Hf2TaNbC4 [I4/mmm], neutral Hf vacancy, 32-atom cell, from the pure elements
functional: PET-OMat-S (machine-learned potential)
E_form: 6.48 eV

LiCd2AlSe4 [I-4], neutral Li-on-Cd antisite (site 2 of 2), 40-atom cell, from the pure elements
functional: WC
remark: doubtful: it includes the strain energy of another functional's geometry
E_form: 0.25 eV

Au2CuTa(110) slab [P4/mmm, tetragonal], 4.1 Å film
functional: DFT-r2SCAN
surface energy: 1.64 J/m^2

Ca2MgSi2O7 [P-421m]
functional: DFT-r2SCAN
theoretical maximum bandgap in the neighbourhood of the Fermi energy: 5.226 eV
theoretical HOMO-LUMO gap: 5.226 eV
expt.: optical gap 7.0 eV (roughly, between 10 K and room temperature, from the excitation spectra of Eu²⁺)

CuTiZr [P4/nmm, tetragonal]
functional: MS-B86bl
mean atomic volume: 17.4 Å3/atom

InGaAlAs3 [P3m1], (11-20) surface, 4.1 Å film
functional: PBEsol+D3(BJ)
theoretical lowest direct bandgap: 1.928 eV

Zr3TiTe8 [R-3m], sheet, 1 layer
functional: SevenNet-0 (machine-learned potential)
remark: doubtful: it includes the strain energy of another functional's geometry
formation energy: -0.86 eV atom⁻¹

Al2GaP3 [P63mc, hexagonal]
functional: DFT-r2SCAN
a: 3.856 Å
unit cell dimension c: 19.04 Å

AgInSe2 [Fdd2, orthorhombic]
functional: DFT-r2SCAN
mean atomic volume: 28.1 Å3/atom
expt.: AgInSe2 (I-42d): volume 27.00 Å³/atom (diffraction)

Cu2ZnGeS2Se2 [Fmm2], neutral Ge vacancy, 32-atom cell
functional: r2SCAN+rVV10
theoretical maximum bandgap in the neighbourhood of the Fermi energy: 0.346 eV
theoretical HOMO-LUMO gap: 0.000 eV
expt.: Cu2ZnGeS2Se2 (alloy, I-4): band gap 1.69 eV (film, external quantum efficiency edge)

ordered H3In0.5Ga0.5NF3 [Cm, monoclinic]
functional: PBEsol+D3(BJ)
electron band mass: 0.56 m_e

AsCu3Se4 [Pmn21, orthorhombic], neutral Se(i), 32-atom cell, from the pure elements
functional: DFT (LDA)
remark: doubtful: it includes the strain energy of another functional's geometry
E_form: 1.03 eV